We ran r²SCAN+rVV10 on the (010) face of Zn$_4$Ca$_3$ (Immm) (11.1 Å slab) and found that its WF is 3.2 eV.

We ran WC on Ca2LaInSe2S2 (P2/m) and found that its volume per atom is 26 Å³ per atom.

We ran GFN1-xTB (tight binding) on Ge7C (P-43m) and found that its electronic density of states near the Fermi level (within about 0.4 eV) is 0.137 states/eV per atom, its G$_{VRH}$ is 36.51 GPa, its E$_{Hill}$ is 95.66 GPa, its Γ-point frequency of the computational cell's topmost phonon branch is 311.0 cm^-1, its ΔH$_{mix}$ from the Fd$\bar{3}$m end members C and Ge is 428.7 meV per atom and its isotropic Poisson ratio (VRH) is 0.310.

When the (11-20) surface of IrCo2Ni (P-6m2) (5.2 Å film) is calculated with HSE03, the electronic density of states near the Fermi level (within about 0.2 eV) is 0.369 states/eV per atom, the spin polarization near E$_F$ is -5.56 % and the largest on-site spin moment is 2.250 μB.

We ran MS-PBEl on a Si$_{\mathrm{Sb}}$ center (next to 3 Al and 1 Ga) in AlGa$_6$As$_5$Sb$_2$ (P1) (1 in every 6 substituted) (remark: doubtful: it includes the strain energy of another functional's geometry) and found that its substitution energy is 0.6 eV.

When the (11$\bar{2}$0) face of In$_5$P$_3$As$_2$ (R$\bar{3}$m) (3.9 Å slab) is calculated with r2SCAN, the WF is 4.7 eV.

When a Ti$_{\mathrm{Zr}}$ center in ZrSc$_2$N$_3$ (P$\bar{3}$m1) (1 in every 4 substituted) is calculated with PBEsol, the electronic density of states near the Fermi level (within about 0.4 eV) is 0.193 states/eV per atom.

We ran PBEsol on CuRbO (I4/mmm) and found that its calculated maximum bandgap in the neighbourhood of the Fermi energy is 1.098 eV and its calculated energy gap between occupied and unoccupied states is 1.098 eV.

When MgB$_2$F$_8$ (C2/m) is calculated with SevenNet-l3i5+D3(BJ) (machine-learned potential), the G$_{VRH}$ is 18.08 GPa, the E$_{Hill}$ is 43.39 GPa and the isotropic Poisson ratio (VRH) is 0.200.

When Li2PbGeSe4 (I-42m) is calculated with SevenNet-l3i5 (machine-learned potential), the formation energy is -0.7 eV atom⁻¹.

We ran SevenNet-0 (machine-learned potential) on Zn$_2$SrBaO$_4$ (Amm2) and found that its volume per atom is 15 Å³ per atom.

When Al$_{15}$Ti$_8$Ge (C2) is calculated with HSE06, the electronic density of states near the Fermi level (within about 0.4 eV) is 0.348 states/eV per atom.

We ran HSEsol on In$_7$P$_2$As$_2$Sb$_3$ (Cm) and found that its calculated energy gap between occupied and unoccupied states is 0.000 eV.

We ran r²SCAN+rVV10 on a neutral Ni vacancy (next to 3 Ge) in La2Ni2GeSi (P-6m2) (24-atom cell, from the pure elements) (remark: doubtful: it includes the strain energy of another functional's geometry) and found that its E$_{form}$ is 0.9 eV.

We ran mBEEF on the (100) face of Sn$_2$Pd$_{13}$ (P$\bar{1}$) (9.0 Å slab) (remark: doubtful: it includes the strain energy of another functional's geometry) and found that its surface energy per unit area is 1.4 J/m².

When a neutral Va$_{\mathrm{Cr}}$ center in CrNb$_5$ (Cmmm) (calculated in a cell of 24 atoms) is calculated with r²SCAN+rVV10, the electronic density of states near the Fermi level (within about 0.4 eV) is 1.172 states/eV per atom.

We ran r2SCAN on Zn substituting for Al in Ta2MoAlN2 (P4/nmm) (1 in 8) and found that its a-axis length is 3.062 angstrom, its unit-cell edge length c is 15.61 angstrom, its average distance from the dopant site to its nearest neighbor is 2.428 angstrom and its per-atom volume change ΔV/V$_0$ is 0.121 %.

Experiment gives Ge (Fd-3m) a volume of 22.63 Å³/atom (298 K, diffraction). When diamond-cubic germanium is calculated with PBEsol, the volume per atom is 23 Å³ per atom.

We ran r2SCAN on a neutral Al$_{\mathrm{As}}$ center (next to 1 Al and 3 Ga) in AlGa$_3$N$_2$As$_2$ (Pm) (calculated in a cell of 32 atoms) and found that its electronic density of states near the Fermi level (within about 0.4 eV) is 0.117 states/eV per atom.

When a slab cut parallel to the (100) plane of hafnium digermanide (thickness ≈ 8 Å, Pb substituted for the outermost Ge) is calculated with PBEsol, the WF is 4.3 eV.

We ran vdW-DF-C09 on AgLiTl$_2$IBrCl$_2$ (Pmm2) and found that its volume per atom is 29 Å³ per atom.

When the (11$\bar{2}$0) face of Hf$_4$C$_2$SiGe (P$\bar{6}$m2) (4.9 Å slab) is calculated with HSE03, the WF is 3.3 eV.

When the (111) face of Ir$_3$Mn (Pm$\bar{3}$m) (4.4 Å slab) is calculated with r²SCAN+rVV10, the magnetic moment is 0.9 Bohr magnetons per atom.

When a neutral Va$_{\mathrm{K}}$ center (site 1 of 2) in K$_2$RbSbBr$_6$ (R3) (relative to the pure elements, supercell of 40 atoms) is calculated with SevenNet-l3i5 (machine-learned potential), the E$_{form}$ is 3.0 eV.